DFT results

Compound & Symmetry & System & Functional & Remark & Result & measured \\
\hline
Na$_{2}$BaCdSb$_{2}$ & Pmc2$_{1}$ & - & GGA-PBEsol & - & formation energy from the elements -0.62 eV/atom & - \\
α-germanium (111) & - & hydrogen-terminated film, 16.6 Å thick & GGA-PBE & - & theoretical band-gap energy 0.18 eV & - \\
BaZnOS & Cmcm & - & r²SCAN+D3(BJ) & - & mean atomic volume 19.2 A^3/atom & volume 19.47 Å³/atom (240 K, diffraction) \\
CaF$_{2}$ (calcium difluoride) & Fm-3m & (111) surface, 15.7 Å thick film & r²SCAN+D4 & - & surface energy per unit area 0.55 J/m² & surface energy 0.45 J/m² (single crystal, (111) face, low temperature, cleavage) \\
MnNi$_{2}$Ge$_{2}$ (001) & Cmcm & 14.9 Å thick film & GGA-PBE & - & average nearest-neighbour interatomic distance 2.390 Å; z$_{max}$ − z$_{min}$ of the slab's atomic positions 12.92 Å; shortest interatomic distance d$_{min}$ 2.324 Å & - \\
ZrTi$_{2}$O (100) & Cmmm & 9.3 Å thick film & r²SCAN & - & surface energy per unit area 1.94 J/m² & - \\
MgCo6Si5Ge & P-6m2 & - & GGA-PBEsol & doubtful: the cell and its end members may not have kept one structure & mixing enthalpy with respect to P6/mmm MgCo$_{6}$Ge$_{6}$ and P6/mmm MgCo$_{6}$Si$_{6}$ 13.05 meV per atom & - \\
rutile stannic oxide (100) & P4$_{2}$/mnm & 4.8 Å thick film & r²SCAN & - & electron affinity 6.07 eV & SnO2 (P42/mnm): electron affinity 4.5 eV \\
PbBr$_{2}$ (lead dibromide) & R-3m & - & rVV10 & - & formation energy from the elements -1.18 eV/atom & PbBr2 (PbCl2 type, Pnma): formation enthalpy -66.2 kcal/mol (298 K) \\
Li$_{2}$WO$_{4}$ (lithium tungsten oxide) & Fd-3m & vanadium atom occupying a tungsten lattice site, 1 out of 4 & GGA-PBEsol & - & theoretical maximum bandgap in the neighbourhood of the Fermi energy 3.827 eV; theoretical occupied-unoccupied gap 0.000 eV & undoped Li2WO4 (R-3): optical gap 4.1 eV (direct allowed Tauc fit, UV-Vis Kubelka-Munk Tauc plot) \\
HfZrGeTiO$_{8}$ & I-4 & - & r²SCAN+D3(BJ)-ATM & doubtful & conduction-band effective mass 6.69 m_0 & - \\
VO$_{2}$ (vanadium(IV) oxide) & Pnma & - & GGA-PBEsol & doubtful: the moment doesn't fit the electron count, so bands are partly filled on this k-mesh & maximum atom-resolved spin moment 0.742 Bohr magnetons & - \\